Computed values

Calculations on Cu3 Ni1 (space group Cmme) with PBEsol yield a ρ of 9.300 g/cm3, an average nearest-neighbor distance of 2.418 angstrom, a unit-cell edge length a of 2.674 angstrom, a unit-cell edge length b of 4.078 angstrom, a unit-cell parameter c of 16.33 angstrom and an average Ni-site bond length (14 nearest neighbors) of 2.578 angstrom. With LDA, we obtain for La1 Li1 O6 Ti2 (space group Pmm2) a ρ of 4.929 g/cm3, an average nearest-neighbor distance of 1.959 angstrom, a unit-cell edge length a of 3.838 angstrom, a unit-cell edge length b of 7.687 angstrom, a unit-cell parameter c of 3.855 angstrom and an average Li-site bond length (12 nearest neighbors) of 2.654 angstrom. With PBEsol, we obtain for rock-salt LaN (space group Fm-3m) a ρ of 7.006 g/cm3, an average nearest-neighbor distance of 2.627 angstrom, a unit-cell edge length a of 5.253 angstrom and an average N-site bond length (6 nearest neighbors) of 2.627 angstrom. When it is measured, the density is 6.73 g/cm³ (cubic, 298 K) and a = 5.293 Å (rocksalt (NaCl)). With PBE, we obtain for C2 Hf1 Nb1 (space group Fd-3m) a ρ of 10.34 g/cm3, an average nearest-neighbor distance of 2.269 angstrom and a unit-cell edge length a of 9.122 angstrom. With PBE+D3(BJ), we obtain for B1 InSe a ρ of 6.510 g/cm3, an average nearest-neighbor distance of 2.913 angstrom, a unit-cell edge length a of 5.826 angstrom and a smallest separation between any indium atom and another atom of 2.913 angstrom. When InSe (phase not stated) is measured, the density is 5.55 g/cm³. With PBE, we obtain for Ag3 Cd1 Ni1 Se4 (space group P-43m) (antiferromagnetic order between adjacent (111) planes) a ρ of 5.907 g/cm3 and an average nearest-neighbor distance of 2.567 angstrom. Calculations on S2 Zr1 (space group Fd-3m) with PBEsol yield a ρ of 3.783 g/cm3, an average nearest-neighbor distance of 2.551 angstrom, a unit-cell edge length a of 10.29 angstrom and an average Zr-site bond length (6 nearest neighbors) of 2.551 angstrom. Measurements on S2 Zr1 (hexagonal, P-3m1) find a density of 3.82 g/cm³ (298 K). Calculations on Cd4 Hg1 Se5 (space group I-4) with PBEsol yield a ρ of 6.140 g/cm3, an average nearest-neighbor distance of 2.635 angstrom, a unit-cell edge length a of 9.633 angstrom, a unit-cell parameter c of 6.092 angstrom and an average Se-site bond length (4 nearest neighbors) of 2.638 angstrom.